1. FeCoNi (Amm2): GGA-PBEsol volume 10.6 Å3/atom
2. ZrHfBa2O6 (No. 123), at 3 GPa: GGA-PBEsol ε(0) 48.9
3. In6Ga2Te7S (Amm2): r²SCAN lattice parameter a 6.921 Å, unit cell dimension b 12.02 Å, cell length c 12.04 Å, D_calc 5.814 g/cm3, mean NN distance 2.836 Å, minimum first-shell distance around In 2.497 Å
4. ordered CdSe0.5Te0.5 (No. 160): GGA-PBE ΔE_f -0.53 eV atom⁻¹
5. V3ReS8 (P-6m2), at 0.5 GPa: GGA-PBE mean density of states in a window of roughly ±0.4 eV centred on E_F 0.613 states/eV per atom, near-E_F spin polarization -10.74 %, maximum atom-resolved spin moment 0.654 μ_B
6. GaAl2As3 (P3m1): MS2 electron band mass 0.11 m0
7. PbSiPAs (No. 160), at 8 GPa: rev-vdW-DF2 lattice parameter a 3.308 Å, cell length c 26.53 Å, D_calc 6.761 g/cm3, mean NN distance 2.379 Å, minimum first-shell distance around P 2.207 Å, distance from phosphorus to the furthest atom in its first coordination sphere 2.207 Å
8. ScGaN2 (P3m1), at 3 GPa: MACE-MPA-0 (machine-learned potential) volume 12.7 Å3/atom
9. Ta2Pb4O9 (No. 164): GGA-PBE electron band mass 0.60 m0
10. PbSn2 (P2): PET-MAD-S 1.6 (machine-learned potential) ΔE_f 0.12 eV atom⁻¹
11. baddeleyite TiO2: GGA-PBE volume 9.9 Å3/atom; vs experimental value: volume = 8.68 Å³/atom (diffraction)
12. BaO (P4/nmm), on the lattice of PbO: r2SCAN+rVV10 electron band mass 0.51 m0; vs experimental value: unstrained BaO (phase not stated): electron mass = 0.59 m_e (600 K, Hall mobility)
13. Cs2AgCr3F12 (R-3m): PBE+U lattice parameter a 7.514 Å, cell length c 19.05 Å
14. Pd2GeIn (No. 21), at 7.5 GPa: r²SCAN mean density of states in a window of roughly ±0.2 eV centred on E_F 0.441 states/eV per atom, ⟨v_F⟩ 6.321 10⁵ m/s
15. HfSrSb2S2 (No. 99): GGA-PBE (remark: without LO-TO splitting) highest-frequency Γ mode without LO–TO splitting 275 cm⁻¹
16. Sn2CuAu (No. 187): GGA-PBEsol mean density of states in a window of roughly ±0.2 eV centred on E_F 0.337 states/eV per atom